First-principles data

r²SCAN+rVV10 predicts that Tl2CdCl4 (space group P21/m) has a computed E_gap of 3.82 eV.
DD-r²SCANH gives triclinic lithium titanyl phosphate (space group P-1, #2) a computed E_gap of 6.28 eV.
r²SCAN+rVV10 gives orthorhombic Hf1 Sb1 Sc1 (space group Cmcm, #63) a computed E_gap of 0.00 eV.
r2SCAN predicts that PdH (space group Fm-3m) has a computed E_gap of 0.00 eV. In experiments on it, the band gap is 0 eV (a metal, no gap).
r2SCAN predicts that orthorhombic Na2 S2 Zn1 (space group Ibam, #72) has a computed E_gap of 3.10 eV.
r2SCAN predicts that tetragonal Cd1 F4 Pb1 (space group P4/mmm, #123) has a computed E_gap of 3.60 eV.
HSE06 predicts that ZnO2 (space group Pa-3) has a computed E_gap of 4.50 eV. As measured, ZnO2 (Pa-3) has a band gap of 4.5 eV (nanostructure, optical measurement).
DD-r²SCANH with spin-orbit coupling predicts that pyrochlore calcium pyroantimonate has a computed E_gap of 2.61 eV. In the lab, Ca2Sb2O7 (orthorhombic, Imma) shows a band gap of 4.5 eV (powder, UV-vis diffuse reflectance).
r2SCAN predicts that rhombohedral Cu2 Mg3 S4 (space group R-3m, #166) has a computed E_gap of 2.15 eV.
HSE06 predicts that SiO(SO4) (space group C2/c) has a computed E_gap of 7.47 eV.
HSE06 gives tetragonal calcium amide (space group I4_1/amd, #141) a computed E_gap of 4.20 eV.
r2SCAN predicts that trigonal Bi1 La1 O6 U1 (space group P3m1, #156) has a computed E_gap of 1.75 eV.
HSE06 gives 2H-copper gallium oxide a computed E_gap of 2.50 eV. Experiment gives CuGaO2 (delafossite) an optical gap of 3.6 eV (direct absorption edge).
HSE06 gives rock-salt LaP (space group Fm-3m) a computed E_gap of 0.12 eV.
HSE06 gives CaIn2S4 (space group P-3m1) a computed E_gap of 1.58 eV. Measurements on CaIn2S4 (Fd-3m) find an optical gap of 2.03 eV (powder, direct, hydrothermal microspheres, UV-Vis DRS Tauc plot).
HSE06 gives LaTh3N5 (space group P3m1) a computed E_gap of 1.92 eV.